Simulation summary

HSE03 gives the point defect Sc_Ge (7-fold site) in Ge2Pt3 (space group #63) (1 out of 12) a near-Fermi-level density of states (DOS, window half-width ≈ 0.4 eV) of 0.314 states/eV per atom.
r2SCAN gives the point defect Co_Cu (site 4 of 4) in Al4Cu4Mo3 (space group #8) (1 out of 12) a unit-cell edge length a of 9.022 angstrom, a unit cell dimension b of 3.625 angstrom, a lattice constant c of 9.683 angstrom, an avg. dopant–NN distance (11 neighbors) of 2.584 angstrom and a change in average atomic volume of -0.541 %.
r2SCAN predicts that the (010) surface of BaSn5Te6 (space group C2/m) (13.6 Å film) has an electron affinity of 4.29 eV.
HSE06+D3(BJ) gives the point defect Sb_Zr in S2Zr (space group #186) (1 out of 8) (remark: doubtful) a calculated largest energy gap near the Fermi level of 0.508 eV, a M_tot per cell of 0.500 μB and a highest spin moment of any atom of 0.091 μB. When undoped S2Zr (1T octahedral layered, P-3m1) is measured, the band gap is 1.68 eV.
HSE06 gives the point defect S_O (site 1 of 2) in Ba2CaO6Ru (space group #87) (x_S = 8.33%) (remark: not the ground state) a M_tot per cell of 4 μB and a highest spin moment of any atom of 1.399 μB.
r²SCAN+rVV10 gives the point defect V_Br (q = 0) (site 1 of 3) in Br5Li3Tl2 (space group #12) (supercell of 30 atoms) a M_tot per cell of 1.001 μB and a highest spin moment of any atom of 0.037 μB.
PBEsol predicts that the (100) Au2GaLaSi surface (space group #129) (4.3 Å slab) has a γ_surf of 1.25 J/m2.
r2SCAN gives the point defect V_P (q = 0) (site 3 of 3) in Al2B2P3Sb (space group #160) (supercell of 32 atoms) an average outward displacement of the defect's nearest neighbors of 0.119 angstrom and a greatest distance moved by any host atom of 0.953 angstrom.
PBEsol gives the (100) CuO4Pr2 surface (space group #139) (7.8 Å slab) a magnetic moment per atom of 0.49 μ_B/atom.
HSE06 gives a (001) film of CuSn2 (thickness of about 12 Å, with substitution of the outermost Sn by Al) a calculated energy band gap of 0.00 eV.
HSE06 gives the point defect V_Sr (q = 0) in Pb2SnSrTe4 (space group #123) (32-atom cell, chemical potentials of the pure elements) (remark: doubtful: it includes the strain energy of another functional's geometry) a formation enthalpy of 5.27 eV.
r2SCAN predicts that the (010) Cu2La2O5 surface (space group #55) (20.8 Å slab) has an electron work function of 4.03 eV.
HSE06 predicts that Ta4SiSe8 (space group F-43m) (remark: doubtful: it includes the strain energy of another functional's geometry) has an E_form of -0.75 eV atom⁻¹.
r2SCAN predicts that Mg4Au3Ge (space group P4/mmm) (remark: doubtful) has a near-Fermi-level density of states (DOS, window half-width ≈ 0.4 eV) of 0.257 states/eV per atom.
TASK gives a sheet of ZrTiSnS6 (space group R3) (1 layer) a calculated energy band gap of 1.19 eV.
r2SCAN gives Ni3AgCu2Al8 (space group Pm) (remark: doubtful: it includes the strain energy of another functional's geometry) an E_form of -0.20 eV atom⁻¹.